Computed values

monoclinic BaBiO3 (C2/m) | PBEsol | atomic volume: 16.4 Å^3/atom [experiment: volume = 16.51 Å³/atom (diffraction)]
SnAg4 (C2/m, monoclinic), +3.6% biaxial strain in the (100) plane | MACE-MPA-0 (machine-learned potential) | atomic volume: 19.4 Å^3/atom
BaIn4P2 (C2/m) | r2SCAN | atomic volume: 27.0 Å^3/atom
SnPb7Se8 (Fm-3m, cubic), -1% biaxial strain in the (001) plane | r²SCAN-L | atomic volume: 29.0 Å^3/atom
Pt3Sc2Mg2 (R-3m, rhombohedral) | SCAN+rVV10 | atomic volume: 18.0 Å^3/atom
Pt6CoCr (P4mm, tetragonal), -1% biaxial strain in the (001) plane | PBEsol | atomic volume: 14.1 Å^3/atom
YSeH (P-6m2, hexagonal) | BEEF-vdW | atomic volume: 16.9 Å^3/atom
Mg4CaBaAs4 (Cmmm, orthorhombic) | SevenNet-0 (machine-learned potential) | atomic volume: 24.8 Å^3/atom
Co7W (Fm-3m, cubic) | BEEF-vdW | atomic volume: 11.5 Å^3/atom
monoclinic indium germanate, -3.6% biaxial strain in the (100) plane | TM (remark: doubtful: the cell may not be fully relaxed) | atomic volume: 12.6 Å^3/atom [experiment: unstrained In2Ge2O7 (C2/m): volume = 12.54 Å³/atom (diffraction)]
Pd7Rh (Fm-3m, cubic) | r2SCAN | atomic volume: 14.9 Å^3/atom
C16H48Ge4Ga2P2 (P-1, triclinic) | HSE06+D3 | atomic volume: 10.1 Å^3/atom
Ni3Sb2 (Ibam, orthorhombic) | PBEsol | atomic volume: 15.4 Å^3/atom
Ni9AlSn2 (I4/mmm), I4/mmm order with 56% unlike pairs | PET-OMat-S (machine-learned potential) | atomic volume: 12.4 Å^3/atom
4H-silicon carbide, started as P63mc (form 2) | r2SCAN | atomic volume: 10.3 Å^3/atom [experiment: SiC (R3m): volume = 10.35 Å³/atom (diffraction)]
Cd2Ag3AsO6 (C2/m, monoclinic) | PBEsol | atomic volume: 13.9 Å^3/atom